First-principles data

ZrSeTe [P3̄m1] | r²SCAN+D3(BJ) | mass per unit volume 5.883 g/cm³ | mean nearest-neighbour distance 2.796 Å | a-axis length 3.865 Å | c-axis lattice parameter 13.00 Å | avg. NN distance at the Zr site (6 neighbors) 2.796 Å
scandium gallium aluminum nitride (ScGaAl₂N₄) [P4̄2m] | SCAN | hole effective mass mh* harmonically averaged over directions 2.348 mₑ
Al₅N₂P₂As [Imm2], at the lattice parameters of Ga₅N₂P₂As | DFT (PBEsol) (remark: without LO-TO splitting) | highest phonon wavenumber at q = 0 (without LO–TO splitting) 561 cm⁻¹
zirconium silver germanide (Zr₂Ag₃Ge) [Pmm2] | DFT (PBEsol) | bulk modulus K 126 GPa
LaScCu₂O₂Te₂ [P4mm] | DFT (PBEsol) (remark: without LO-TO splitting) | highest phonon wavenumber at q = 0 (without LO–TO splitting) 448 cm⁻¹
titanium silicide (TiSi₂) [P2₁/m] | hybrid DFT (HSE06) | DOS within ~0.4 eV of EF 0.216 states/eV per atom | maximum zone-centre vibrational frequency of the computational cell 476.2 cm⁻¹
Na2Pd3O4 [Immm], -1% uniaxial strain along [001] | hybrid DFT (HSE06) | minimum optical phonon frequency ω_min at the Γ point (imaginary modes negative) 75.76 cm⁻¹
calcium nickel fluoride (CaNiF₆) [R3̄] | PBEsol+U | average volume per atom 13.0 Å3/atom
Ta-Mn-Fe compound Ta₃Mn₂Fe [P4/mmm] | MACE-MPA-0 (machine-learned potential) | bulk modulus K 246 GPa
zinc molybdenum oxide (ZnMoO₄) [I4₁/a], at 8 GPa | hybrid DFT (HSE06) | calculated minimum direct band gap 3.247 eV [measured: ZnMoO4 (P2/c) at ambient pressure: band gap = 3.17 eV (powder, diffuse reflectance)]
Sn₂S₃Se [P1̄], biaxial ε∥ = -0.8%, (100) plane | CHGNet 0.3.0+D3(BJ) (machine-learned potential) | strain energy 0.625 meV/atom | average in-plane stress (σxx + σyy)/2 (tensile > 0) -0.553 GPa
potassium strontium bismuth bromide (KSrBiBr₆) [P312] | PET-OMAD-S (machine-learned potential) | elastic stiffness c44 4.01 GPa | isotropic Poisson ratio (VRH) 0.362 | isotropic aggregate VP 1.992 km/s | transverse sound velocity vt of the polycrystalline aggregate 0.927 km/s | θD from the mean sound velocity 92.11 K
rubidium potassium sodium iodide (RbK₂NaI₄) [P2/m] | DFT (LDA) | heat of formation -1.68 eV atom⁻¹
AuCuSb₂Se₄ [I4̄] | DFT (r2SCAN) (remark: without LO-TO splitting) | highest phonon wavenumber at q = 0 (without LO–TO splitting) 166 cm⁻¹
Zn₅SeTe₄ [Imm2] | SCAN+rVV10 | calculated energy band gap 1.45 eV
cesium rubidium selenide (Cs₃RbSe₂) [P4̄m2] | r²SCAN+D3(BJ) | hole effective mass mh* harmonically averaged over directions 2.064 mₑ
rhombohedral BS | rev-vdW-DF2 | average volume per atom 13.7 Å3/atom
Sc-Ag-Al compound Sc₃AgAl₂ [P4/mmm] | r²SCAN-L | average volume per atom 19.4 Å3/atom
sodium tin chloride (Na₂SnCl₆) [P3̄1m] | SevenNet-0 (machine-learned potential) | maximum zone-centre vibrational frequency of the computational cell 278.2 cm⁻¹
ZrPdGeSi [Pmn2₁] | DFT (PBEsol) | minimum optical phonon frequency ω_min at the Γ point (imaginary modes negative) 67.29 cm⁻¹
Nb-Co compound NbCo₅ [Cmmm] | DFT (PBEsol) | average volume per atom 11.3 Å3/atom
In₃Ga₂P₄Sb [Cm] | PBEsol+D3(BJ) (remark: doubtful: it includes the strain energy of another functional's geometry) | heat of formation -0.16 eV atom⁻¹
Sr-Pd-Zn-Al compound SrPdZnAl₂ [I4mm] | hybrid DFT (HSE06) | average volume per atom 20.8 Å3/atom
silver cadmium aluminum telluride (AgCd₂AlTe₄) [I4̄2m] | PET-MAD-S 1.6+D3(BJ) (machine-learned potential) | bulk modulus K 44 GPa
Nb-Ru-Mo compound Nb₃Ru₂Mo₄ [P3̄m1] | MACE-MPA-0 (machine-learned potential) (remark: without LO-TO splitting) | highest phonon wavenumber at q = 0 (without LO–TO splitting) 214 cm⁻¹
ScTlSSe [P-6m2] | DFT (r2SCAN) | average volume per atom 24.6 Å3/atom
sodium gold sulfide (NaAuS₂) [C2/m] | vdW-DF | average volume per atom 24.7 Å3/atom
Zr3Mg [Pmmm], on the lattice of Zr3Zn | HISS | calculated energy band gap 0.00 eV
Ti-Nb-Sn compound Ti₂NbSn [P4/mmm] | WC | heat of formation -0.33 eV atom⁻¹
calcium ruthenium nitride (CaRuN) [P4₂/mmc] | DFT (PBEsol) | DOS within ~0.2 eV of EF 0.545 states/eV per atom | Voigt–Reuss–Hill shear modulus 69.91 GPa | polycrystalline Young's modulus (Hill) 177.6 GPa | elastic stiffness c11 419.4 GPa | elastic stiffness c12 76.77 GPa | elastic stiffness c13 61.25 GPa
titanium niobium tantalum carbide (TiNb₂TaC₄) [Pmm2] | OFR2 | heat of formation -0.82 eV atom⁻¹
CaAgGeSi₂ [I4mm] | PET-OMat-S (machine-learned potential) | average volume per atom 20.1 Å3/atom